Computed values

DFT-PBE run on Fe2Co7Ni in P3m1, +1.5% equibiaxial strain in (0001) finished: mean atomic volume = 11.2 Å^3/atom
PET-OMat-S (machine-learned potential) run on AgCu3Ni2Sn2 in R3m, at 2.5 GPa finished: mean atomic volume = 14.4 Å^3/atom
DFT-r2SCAN run on In3P2As in Cm, Cm-type order, 44% pairs of dissimilar atoms finished: mean atomic volume = 26.6 Å^3/atom
DFT-PBE run on fcc scandium finished: mean atomic volume = 24.7 Å^3/atom; vs measured: volume 23.41 Å³/atom (diffraction)
r2SCAN+D3(BJ) run on CdGa2As2 in Cmmm, under 2 GPa pressure finished: mean atomic volume = 19.6 Å^3/atom
rev-vdW-DF2 run on GeSc3SbSe7 in P3m1 finished: mean atomic volume = 25.0 Å^3/atom
DFT-PBE run on scheelite-type bismuth arsenate, -2% equibiaxial strain in (001) finished: mean atomic volume = 12.9 Å^3/atom; vs measured: unstrained BiAsO4 (I41/a): volume 12.58 Å³/atom (diffraction)
DFT-PBE run on Ag2In in Cm, +1.2% biaxial strain in the (001) plane finished: mean atomic volume = 20.0 Å^3/atom
DFT-PBEsol run on Cd5S4Te in R3m, -1.5% uniaxial strain along [0001] finished: mean atomic volume = 26.4 Å^3/atom
PET-MAD-S 1.6 (machine-learned potential) run on aluminum nitride (AlN) finished: mean atomic volume = 10.4 Å^3/atom; vs measured: volume 10.43 Å³/atom (diffraction)
PBE+U run on Li3MnB2O6 in P21/c finished: mean atomic volume = 9.5 Å^3/atom
SCAN run on YScN2 in P4/mmm finished: mean atomic volume = 13.1 Å^3/atom
DFT-PBEsol run on CdZn3Te4 in P-43m finished: mean atomic volume = 29.4 Å^3/atom
DFT-PBEsol run on BaMg2P2 in P-3m1 finished: mean atomic volume = 24.5 Å^3/atom
CHGNet 0.3.0 (machine-learned potential) run on yttrium orthoferrite (YFeO3) in Pm-3m finished: mean atomic volume = 11.7 Å^3/atom; vs measured: YFeO3 (Pnma): volume 11.19 Å³/atom (diffraction)
PET-OMat-S (machine-learned potential) run on Sr2TiFeO6 in P4/mmm finished: mean atomic volume = 12.1 Å^3/atom
PET-OMat-S (machine-learned potential) run on Ge9Si in R3m finished: mean atomic volume = 23.5 Å^3/atom
PET-MAD-S 1.6 (machine-learned potential) run on Nb2WMo in Pmm2 finished: mean atomic volume = 16.9 Å^3/atom
PET-OMAD-S (machine-learned potential) run on Y2TaAsO8 in Cm finished: mean atomic volume = 12.1 Å^3/atom
DFT-PBEsol run on RuCo2Ni2Si10 in I4mm, under 8 GPa pressure finished: mean atomic volume = 12.6 Å^3/atom
PET-OMat-S (machine-learned potential) run on LaPdCu4 in R3m, at 9 GPa finished: mean atomic volume = 15.1 Å^3/atom
DFT-PBEsol run on Ba2CeZrO6 in P4/mmm finished: mean atomic volume = 16.0 Å^3/atom
PET-MAD-S 1.6 (machine-learned potential) run on PbCdS2 in R-3m finished: mean atomic volume = 23.3 Å^3/atom
DFT-PBE run on ZrWGe4 in P2, +0.5% equibiaxial strain in (001) finished: mean atomic volume = 16.9 Å^3/atom